Calculated properties

| formula | space group | case | theory | remark | calculated band gap [eV] | measured |
|---|---|---|---|---|---|---|
| Au$_{2}$Al | Pnma, No. 62 | - | DFT-HSE06 | - | 0.00 | Au2Al (phase not stated): band gap 0 eV (metallic, no gap) |
| Cu$_{4}$Si$_{2}$Te$_{3}$Se$_{3}$ | P1, No. 1 | - | DFT (LDA) | - | 0.29 | - |
| CsRbIn$_{2}$O$_{2}$ (010) | Cm, No. 8 | 3.6 Å thin film | HSE03+SOC | doubtful: the cells may differ in a second way, such as a distortion that only some of them made, so their differences needn't come from the stated change | 2.10 | - |
| WMo$_{2}$Ge$_{4}$Si$_{2}$ (110) | Fmm2, No. 42 | 8.0 Å thin film | N12 | - | 0.00 | - |
| MgBe$_{2}$N$_{2}$ | P$\bar{3}$m1, No. 164 | - | DFT-PBEsol | - | 4.02 | - |
| NiAl2 | I4/mmm | - | mBEEF | - | 0.00 | - |
| PdCuAl2 | Fm-3m | (110) surface, 12.7 Å film | mTASK | - | 0.00 | - |
| ScBiS2 | C2/c | (010) surface, 5.5 Å film | DFT-PBEsol | - | 0.22 | - |
| IrBiP | P21/c | (010) surface, 9.4 Å film | DFT-PBEsol | - | 0.00 | - |
| HgS (100) | Pmn2$_{1}$, No. 31 | 15.3 Å thin film | DFT (LDA) | - | 0.79 | bulk HgS (α (cinnabar, hexagonal), P3121): band gap 2.0 eV |
| SrTeV$_{2}$O$_{8}$ | C2/m, No. 12 | - | DFT-HSE06 | - | 2.55 | - |
| Rh$_{2}$ZnGe (110) | Fm$\bar{3}$m, No. 225 | 4.2 Å thin film | DFT-HSE06 | - | 0.00 | - |
| Y$_{2}$Au$_{2}$Sn (101) | P4$_{2}$/mnm, No. 136 | 10.7 Å thin film | DFT-HSE06 | - | 0.00 | - |
| BaZn2Si2 | I4/mmm | (100) surface, 4.4 Å film | DFT-HSE06 | - | 0.00 | - |
| Rh$_{2}$Pd$_{3}$ | - | film, in (0001) orientation,, ~11 Å thick ({111} of the parent cubic lattice) | DFT-HSE06 | - | 0.00 | - |
| Np$_{2}$Pd$_{2}$In (100) | P4/mbm, No. 127 | 7.5 Å thin film | PBEsol+SOC | not the ground state | 0.00 | - |
| CsYLuBr$_{7}$ | Amm2, No. 38 | - | DFT-PBEsol | - | 2.87 | - |
| NpS$_{2}$ (001) | P4/nmm, No. 129 | 7.5 Å thin film | DFT-HSE06 | - | 0.00 | - |
| CdZnS2 | I-42d | - | rMS-RPBEl | - | 1.88 | - |
| BaNiO2 | - | (100) film, about 14 Å thick | HISS | - | 2.11 | - |
| InBi$_{2}$ | P6/mmm, No. 191 | - | DFT-r2SCAN | - | 0.00 | - |
| ZrTiS$_{2}$Se$_{2}$ | Cm, No. 8 | - | HISS | - | 1.02 | - |
| ZrNi$_{2}$Si | P6$_{3}$/mmc, No. 194 | - | DFT-HSE06 | - | 0.00 | - |
| Ge2SnF8 | C2/m | - | DFT-HSE06 | - | 4.52 | - |
| Ca$_{2}$LaIr (001) | Pnma, No. 62 | 9.8 Å thin film | HSE12s | - | 0.00 | - |
| Ti6Ru5Ir | Immm | - | HISS | - | 0.00 | - |
| As$_{2}$O$_{3}$ | C2, No. 5 | ultrathin sheet, 3L | r2SCAN+rVV10 | - | 3.98 | bulk As2O3 (phase not stated): band gap 4.0 eV (approximate value) |
| Ti3N | R-3c | (10-10) surface, 5.9 Å film | DFT (LDA) | - | 0.00 | - |
| Ti4TaN4 | I4/m | (100) surface, 10.0 Å film | DFT-PBEsol | - | 0.00 | - |
| Os$_{4}$Sb$_{4}$Te$_{3}$S | P1, No. 1 | - | B3LYP | - | 1.91 | - |
| La$_{5}$PSb$_{4}$ (110) | I4/mmm, No. 139 | 12.7 Å thin film | DFT (LDA) | - | 0.00 | - |
| rock-salt KBr (001) | - | 16.4 Å thin film | GW (G₀W₀@r2SCAN) | doubtful | 7.42 | bulk KBr (Fm-3m): optical gap 6.7 eV (lowest absorption peak) |